Computed values

We ran HSE12+SOC on Pd₂GeSi (space group #26) and found that its atomic volume is 15.2 A^3/atom. We ran PET-OMat-S (machine-learned potential) on YNiSi (space group P63/mmc) and found that its single-crystal elastic constant C44 is 48.75 GPa, its Poisson's ratio (Hill) is 0.334, its longitudinal sound speed in the polycrystalline material is 5.290 km/s, its shear sound speed (polycrystalline) is 2.640 km/s and its Debye temperature ΘD from the average sound velocity is 335.3 K. We ran PBEsol on aluminum arsenate (space group #82) and found that its calculated Eg (direct) is 4.532 eV. When tantalum pentoxide (space group #12) (ε_biax = +2% in the (100) plane) is calculated with AM05, the atomic volume is 18.5 A^3/atom. In experiments on unstrained Ta2O5 (Pmmm), the volume is 12.73 Å³/atom (diffraction). When Ti₄WIn₃ (space group #123) is calculated with PBEsol, the lowest Γ-point phonon frequency excluding acoustic modes (imaginary reported as negative) is 71.87 cm⁻¹, the basal-plane ρe-ph at 300 K is 61.76 μΩ·cm, the c-axis ρe-ph at 300 K is 406.2 μΩ·cm, the λe-ph is 0.614 and the conduction-electron mean free path at 300 K is 2.614 nm. When dititanium carbide (space group #136) is calculated with PBEsol, the room-temperature resistivity is 25.2 μΩ·cm. We ran HSE06 on InScGaAl₂N₅ (space group #8) and found that its maximum phonon frequency at Γ (simulation cell) is 748.1 cm⁻¹ and its enthalpy of mixing ΔH_mix from the Imm2 end members InGa₂Al₂N₅ and InSc₂Al₂N₅ is 12.19 meV per atom. When LuSc3S4F4 (space group I4mm) (+0.75% biaxial strain in the (110) plane) is calculated with PBEsol (remark: without LO-TO splitting), the highest Γ-point phonon frequency is 423 cm⁻¹. We ran r2SCAN on Mg3V2O8 (space group Cmce) (+1.5% biaxial strain in the (100) plane) and found that its calculated band gap Eg is 3.68 eV. In the lab, unstrained Mg3V2O8 (Cmce) shows an optical gap of 3.85 eV (fundamental absorption boundary, optical absorption). When Cd₂Zn₃S₂Te₃ (space group #160) (under 1.5 GPa) is calculated with LDA, the calculated band gap Eg is 0.00 eV. We ran PET-OMat-S (machine-learned potential) on In₃GaAs₃P (space group #160) and found that its atomic volume is 27.4 A^3/atom. We ran r2SCAN on In₃Se₂SF₃ (space group #155) (remark: without LO-TO splitting) and found that its highest Γ-point phonon frequency is 377 cm⁻¹. We ran PET-MAD-S 1.6 (machine-learned potential) on LaRh₂Zn₃ (space group #191) (ε_[11̄00] = -1%, uniaxial) and found that its atomic volume is 17.3 A^3/atom. We ran HSE06+D3 on rubidium hexachlorozirconate (space group #148) and found that its calculated band gap Eg is 5.01 eV. We ran r2SCAN on zirconium disilicide (space group #63) (under 3 GPa) and found that its a is 3.666 Å, its length of lattice vector b is 14.70 Å, its lattice constant c is 3.647 Å, its crystal density is 4.982 g cm⁻³, its average nearest-neighbour interatomic distance is 2.557 Å and its shortest Si nearest-neighbour distance is 2.383 Å. Experimentally, ZrSi2 (Cmcm) has a = 3.706, b = 14.735, c = 3.672 Å (diffraction, on the paper's own axes). Experimentally, ZrSi2 (orthorhombic, Cmcm) at ambient pressure has a density of 4.88 g/cm³ (theoretical density). When La2AgGa3 (space group Cm) is calculated with PBEsol, the bulk modulus K is 69 GPa. We ran HSE06 on CsLaTe₂ (space group #160) (ε_[112̄0] = -2.4%, uniaxial) and found that its calculated Eg (direct) is 2.677 eV, its strain energy is 2.759 meV per atom and its σ (uniaxial, tension positive) is -0.845 GPa. We ran N12 on AgGeSeF (space group #129) and found that its orientationally averaged effective hole mass (harmonic average) is 0.382 m_0. We ran HSE06 on Zr₂PtNiGe₂ (space group #115) (constrained to the Ti₂PtNiGe₂ lattice) and found that its calculated band gap Eg is 0.65 eV. We ran LDA on CoPt3 (space group Pm-3m) (+2.4% shear strain between [110] and [001]) and found that its electronic DOS in a window of about ±0.2 eV centered on the Fermi energy is 1.359 states/eV per atom, its avg. Fermi velocity vF is 3.294 10⁵ m/s, its spin polarisation near the Fermi level is -38.26 %, its largest single-site spin moment (m_max) is 1.723 μB, its strain energy is 3.383 meV per atom and its shear stress σs is 3.304 GPa. In the lab, unstrained CoPt3 (Cu3Au type, Pm-3m) shows an ordered moment of 1.64 μB (for Co, atomically ordered). We ran AM05 on Ta2Ir (space group I4/mmm) (on the lattice of Zr2Ir) and found that its electronic DOS in a window of about ±0.2 eV centered on the Fermi energy is 1.051 states/eV per atom and its avg. Fermi velocity vF is 4.118 10⁵ m/s. We ran LDA on W₂SnS₃Se₃ (space group #8) (remark: doubtful) and found that its electron band mass is 0.46 m_0. When BaIrF6 (space group R-3m) (-0.75% biaxial strain in the (11-20) plane) is calculated with r2SCAN (remark: doubtful: the cells may be in different spin or electronic states, so their differences needn't come from the stated change), the lowest Γ-point phonon frequency excluding acoustic modes (imaginary reported as negative) is -49.66 cm⁻¹. When RbScO₂ (space group #194) is calculated with PBEsol, the lowest Γ-point phonon frequency excluding acoustic modes (imaginary reported as negative) is 70.30 cm⁻¹, the average lattice thermal conductivity at 300 K is 7.960 W/mK, the phonon thermal conductivity perpendicular to the c-axis at 300 K is 8.806 W/mK, the c-axis phonon thermal conductivity κph at T = 300 K is 6.269 W/mK and the average κL at 300 K (isotopically pure) is 8.015 W/mK.